DFT results

1. KAlSeTe (No. 24): r2SCAN meta-GGA volume 33 Å³/atom
2. SrO (Pm-3m): r2SCAN0 volume 15 Å³/atom; vs measured: SrO (Fm-3m): volume = 17.18 Å³/atom (diffraction)
3. D022 VPt3 (No. 139), ε_[110] = +0.75%, uniaxial: DFT (PBEsol) volume 14 Å³/atom; vs measured: unstrained VPt3 (I4/mmm): volume = 14.36 Å³/atom (diffraction)
4. InGa3P4 (No. 160): CAM-B3LYP volume 22 Å³/atom